First-principles data

At the HSE06 hybrid DFT level, Y4AgAuZn2 [Pmm2] shows a computed band gap of 0.00 eV.
According to DFT (PBEsol), TaTcIrAl [P4/nmm, #129] has a computed band gap of 0.00 eV.
According to r²SCAN+D3(BJ), V₂TiMoS₈ [Pmm2, #25] has an incompressibility of 53 GPa.
According to DFT (PBEsol), Pd₂NiSb₄ [R-3m, #166] has a density of states within about 0.2 eV of the Fermi energy of 0.540 states/eV per atom.
At the rVV10 level, CaB₂Se₄ [I4/m, #87] shows an electron effective mass m* of 1.08 m_0.
According to PET-OMat-S (machine-learned potential), Al₇N₂P₅ [I-4m2, #119] has a formation energy of -0.66 eV atom⁻¹.
At the DFT (PBEsol) level, Hf₈Cr [I4/mmm, #139] shows a lowest optical phonon frequency at Γ (imaginary shown as negative) of -46.29 cm-1.
At the WC level, Ca₃SO₆ [R-3, #148] shows an incompressibility of 141 GPa.
At the DFT (PBEsol) level, GeSb2Se2Te2 [R-3m] (at 1 GPa) shows a density of states within about 0.2 eV of the Fermi energy of 0.433 states/eV per atom.
According to r²SCAN+SOC, Ti₂PtSiGe [Cmmm, #65] (remark: doubtful: it includes the strain energy of another functional's geometry) has a ΔE relative to the Pmc21 configuration of 6.086 meV/atom.
According to HSE06 hybrid DFT, LaCoSn6 [P4/mmm] has a density of states within about 0.2 eV of the Fermi energy of 0.555 states/eV per atom.
At the HSE06 hybrid DFT level, La₂Y₄Au₄ZnAgIn₆ [Imm2, #44] shows a density of states within about 0.4 eV of the Fermi energy of 0.359 states/eV per atom.
According to PBEsol+D3(BJ), Si₂C₃ [C2/m, #12] (+2% uniaxial strain parallel to [100]) has an electron effective mass m* of 0.55 m_0.
At the DFT (PBEsol) level, CuAl₃As₂S₂ [P-4m2, #115] (remark: doubtful) shows a static dielectric constant ε0 of 10.5.
According to r²SCAN+D3(BJ), TaW₃Se₈ [Imm2, #44] has a cell parameter a of 3.341 Å, a cell length b of 25.90 Å, a c lattice constant of 5.784 Å, a ρ of 9.052 g/cc, a mean nearest-neighbor separation of 2.538 Å and a minimum first-shell coordination distance d_min of W of 2.529 Å.
At the PET-OMat-S (machine-learned potential) level, Mn₄AgC₂As [P-6m2, #187] shows a volume of 11.8 Å^3/atom.
According to optB88-vdW, Mn₃FePt₄ [P4/mmm, #123] (remark: not the ground state) has a total magnetic moment per atom of 2.05 μB/atom.
According to r2SCAN meta-GGA, Mg₂La₂Sb₂As [I4/mmm, #139] has an incompressibility of 54 GPa.
According to HSE06 hybrid DFT, ScInSe3 [P2/m] has a volume of 31.8 Å^3/atom.
At the PET-OMAD-S (machine-learned potential) level, delta-TaNi₃ (-1.5% (001) biaxial strain, out-of-plane dimension fixed) shows an E_strain of 9.216 meV/atom and a direction-averaged in-plane stress σip (positive for tension) of -8.652 GPa.
According to r2SCAN meta-GGA, Ga₃Al₂AsNP₃ [C222₁, #20] (+1.5% biaxial strain parallel to (001)) has a cell parameter a of 5.393 Å, a cell length b of 26.49 Å, a c lattice constant of 5.237 Å, a ρ of 3.950 g/cc, a mean nearest-neighbor separation of 2.181 Å and a minimum first-shell coordination distance d_min of As of 2.454 Å.
According to r²SCAN+D3(BJ), C₈H₅ClN₄ [P-1, #2] (at 3 GPa) has a maximum distance from N to its first-shell neighbors of 1.336 Å and a volume change of -15.34 %.
According to r²SCAN+D3(BJ), CF₅NS₂ [P-1, #2] has a volume of 14.3 Å^3/atom. As measured, it has a volume of 15.72 Å³/atom (diffraction).
At the HSE06 hybrid DFT level, Ba₂CaB₆O₁₂ [R-3, #148] shows a computed band gap of 6.74 eV. Measurements on it find an optical gap of 6.97 eV (single crystal, UV transmission cutoff).